{"formula": "Ti3FeAl4", "sg": "P4/mmm", "case": "fixed Mn3FeAl4 cell", "xc": "PET-OMat-S (machine-learned potential)", "remark": "doubtful: it relaxed to a cell whose proportions differ from the given one's by over 8%; without LO-TO splitting", "top zone-centre optical mode [cm^-1]": 427}
{"formula": "Nb4VN5", "sg": "Amm2", "xc": "MACE-MPA-0 (machine-learned potential)", "remark": "without LO-TO splitting", "top zone-centre optical mode [cm^-1]": 565}
{"formula": "Li2Ba2SbBi", "sg": "P-6m2", "xc": "PBEsol", "remark": "without LO-TO splitting", "top zone-centre optical mode [cm^-1]": 331}
{"formula": "half-Heusler ZrRuTe", "xc": "N12", "remark": "without LO-TO splitting", "top zone-centre optical mode [cm^-1]": 224}
{"formula": "Ga4P2AsSb", "sg": "P3m1", "xc": "PBEsol", "remark": "without LO-TO splitting", "top zone-centre optical mode [cm^-1]": 354}
{"formula": "barium hexafluorostannate (BaSnF6)", "sg": "R-3m", "case": "under uniaxial strain of +2% in the [11-20] direction, other dimensions fixed", "xc": "r²SCAN", "remark": "without LO-TO splitting", "top zone-centre optical mode [cm^-1]": 578}
{"formula": "cubic barium fluoride", "sg": "Fm-3m", "case": "(110) biaxial strain, ε = +1.6%", "xc": "PET-OMat-S (machine-learned potential)", "remark": "without LO-TO splitting", "top zone-centre optical mode [cm^-1]": 233, "experimental value": "unstrained BaF2 (fluorite, Fm-3m): highest zone-centre phonon 240.9 cm⁻¹ (single crystal, 300 K, Raman spectroscopy)"}
{"formula": "stannite-type copper manganese tin selenide", "xc": "PBEsol", "remark": "without LO-TO splitting", "top zone-centre optical mode [cm^-1]": 237}